Calculations on C14 TaCo2 (space group P63/mmc) (spins alternating (11-20) planes) with PBE yield a volume of 12.6 Å³/atom. In the lab, TaCo2 (Fd-3m) shows a volume of 12.59 Å³/atom (diffraction). Calculations on PtAl4 (space group Ccce) with LDA yield a volume of 17.0 Å³/atom. Calculations on BaCaTi2O6 (space group P4/mmm) with PBE yield a volume of 12.3 Å³/atom. Calculations on RbLiSO (space group P3m1) with SevenNet-0 (machine-learned potential) yield a volume of 24.6 Å³/atom. With PBEsol, we obtain for In2Ga3As5 (space group R3m) a volume of 24.9 Å³/atom. With PBE+U, we obtain for LiCu3O2 (space group R-3m) a volume of 13.5 Å³/atom. Calculations on cubic Rb3Bi (uniaxial strain ∥ [111]: +1.5%) with LDA yield a volume of 41.5 Å³/atom. With PET-OMat-S (machine-learned potential), we obtain for PtPdGeSi (space group P21/m) (-0.5% biaxial strain in the (001) plane) a volume of 16.0 Å³/atom. With r2SCAN, we obtain for Sn2Si4C5Ge (space group Pm) (uniaxial strain ∥ [100]: -2.4%) a volume of 13.1 Å³/atom. With MACE-MPA-0 (machine-learned potential), we obtain for Zr3Al (space group Pm-3m) a volume of 21.0 Å³/atom. Experiment gives Zr3Al (Pm-3m) a volume of 21.18 Å³/atom (diffraction). With SevenNet-l3i5 (machine-learned potential), we obtain for GeTiO4 (space group Pmn21) a volume of 10.2 Å³/atom. With PBE, we obtain for rock-salt SnTe (space group Fm-3m) (biaxial ε∥ = +0.75%, (0001) plane) a volume of 33.1 Å³/atom. In the lab, unstrained SnTe (Fm-3m) shows a volume of 31.55 Å³/atom (diffraction).